## MgAlCH (space group P4/mmm), -0.75% uniaxial strain along [110]
DFT (PBEsol) results
atomic volume: 9.8 Å^3/atom

## LaPt2Si2 (space group P4/nmm)
PET-MAD-S 1.6 (machine-learned potential) results
atomic volume: 18.3 Å^3/atom

## ordered In0.5Ga0.25Al0.25Sb (space group P-4m2, No. 115), uniaxial strain ε = +1% along [001]
DFT (PBEsol) results
atomic volume: 31.7 Å^3/atom

## h-scandium nitride, uniaxial strain ε = -1% along [0001]
revPBE+D3(BJ)-ATM results
atomic volume: 13.1 Å^3/atom
measured: unstrained ScN (Fm-3m): volume 11.39 Å³/atom (diffraction)

## ordered Al1.75In0.25NP (space group Cm, No. 8), (010) plane strained biaxially by +2%
DFT (LDA) results
atomic volume: 15.4 Å^3/atom

## NbCrN2 (space group P4/mmm, No. 123), uniaxial strain ε = +1.5% along [100]
DFT (PBEsol) results
atomic volume: 9.7 Å^3/atom

## Ca2OF2 (space group Cmmm, No. 65), external pressure of 1.5 GPa
DFT (r2SCAN) results
atomic volume: 14.0 Å^3/atom

## Ti2N2O (space group Cmc21, No. 36)
MACE-MPA-0 (machine-learned potential) results
atomic volume: 16.9 Å^3/atom